Q: What does HSE give for Cs2Cu2Cd2Se3S [Cm] (+2.25% uniaxial strain along [100]) (remark: doubtful)?
A: The hole effective mass (harmonic mean over directions) is 1.128 mₑ.

Task: estimate the r²SCAN result for Mo$_{4}$SeTe$_{7}$ [Cm] (biaxially strained by -2.4% in the (100) plane).
Answer: hole effective mass (harmonic mean over directions) 0.842 mₑ

Task: estimate the mBJ result for AsBiMg$_{2}$O$_{6}$ [R3] (keeping the Mg$_{2}$ScBiO$_{6}$ lattice).
Answer: hole effective mass (harmonic mean over directions) 2.894 mₑ

Task: estimate the mTASK result for Br$_{6}$Ge$_{2}$Sn [C2/m] (remark: doubtful).
Answer: hole effective mass (harmonic mean over directions) 1.507 mₑ

Task: estimate the GGA-PBEsol result for Al4GaAs5 [I-4].
Answer: hole effective mass (harmonic mean over directions) 0.204 mₑ, isotropic shear modulus μ (Hill approximation) 40.04 GPa, Young's modulus (Voigt–Reuss–Hill average) 101.3 GPa, Voigt-Reuss-Hill Poisson ratio ν$_{VRH}$ 0.265 and empirical Vickers hardness estimate 6.047 GPa

Task: estimate the rVV10 result for C$_{7}$H$_{11}$NO$_{5}$ [P-1] (-2% axial strain in the [010] direction) (remark: doubtful).
Answer: hole effective mass (harmonic mean over directions) 5.801 mₑ

Q: What does GGA-PBEsol give for digallium triselenide (Ga$_{2}$Se$_{3}$) [P6$_{1}$]?
A: The hole effective mass (harmonic mean over directions) is 0.397 mₑ.

Task: estimate the r²SCAN result for CaGeTe$_{2}$ [Fd-3m].
Answer: hole effective mass (harmonic mean over directions) 0.643 mₑ and energy relative to the R-3m ordering 0.705 meV/atom

Task: estimate the rVV10 result for C$_{26}$H$_{16}$O$_{2}$ [P2$_{1}$/c] (external pressure of 1.5 GPa).
Answer: hole effective mass (harmonic mean over directions) 1.492 mₑ

Q: What does rVV10 give for C$_{4}$H$_{6}$N$_{4}$O$_{3}$S$_{2}$ [P-1] (remark: doubtful)?
A: The hole effective mass (harmonic mean over directions) is 5.555 mₑ.

Task: estimate the GGA-PBEsol result for Bi$_{2}$GaIS$_{4}$ [C2/m] (remark: doubtful).
Answer: hole effective mass (harmonic mean over directions) 0.939 mₑ

Q: What does rev-vdW-DF2 give for molybdenum(IV) selenide (MoSe$_{2}$) [P-6m2] (external pressure of 4 GPa)?
A: The hole effective mass (harmonic mean over directions) is 0.959 mₑ.
When MoSe2 (P63/mmc) is measured, the hole mass is 0.6 m_e (monolayer, 80 K, micro-ARPES).

Q: What does PBEsol+D3 give for K2NiF4-type dicalcium germanate [I4/mmm] (biaxially strained by +1.5% in the (100) plane)?
A: The hole effective mass (harmonic mean over directions) is 1.248 mₑ.

Task: estimate the LDA result for As$_{2}$Ba$_{2}$Mg$_{2}$O [I4/mmm].
Answer: hole effective mass (harmonic mean over directions) 0.452 mₑ

Task: estimate the r²SCAN result for Al$_{2}$AsIn$_{4}$P$_{5}$ [P3m1] (biaxially strained by +1.6% in the (0001) plane).
Answer: hole effective mass (harmonic mean over directions) 0.256 mₑ, energy relative to the unstrained structure 5.810 meV/atom and half-trace of the in-plane stress tensor (compression negative) 2.360 GPa

Q: What does rev-vdW-DF2 give for PtSe$_{3}$Sn [C2/m] ([100]–[010] shear strain: +1.8%)?
A: The hole effective mass (harmonic mean over directions) is 1.292 mₑ, the energy relative to the unstrained structure is 0.185 meV/atom and the shearing stress is 0.124 GPa.